r2SCAN+rVV10 gives C6H8MnO4 (C2/c) a mean atomic volume of 9 A^3/atom. Measurements on it find a volume of 9.66 Å³/atom (120 K, diffraction).
DFT (r2SCAN) predicts that In<sub>2</sub>PdMg<sub>8</sub> (#71) has a mean atomic volume of 21 A^3/atom.
DFT (r2SCAN) predicts that LiBH<sub>2</sub> (#8) has a mean atomic volume of 8 A^3/atom.
DFT (r2SCAN) predicts that Sr2Ca5Ni2 (Cmce) has a mean atomic volume of 35 A^3/atom.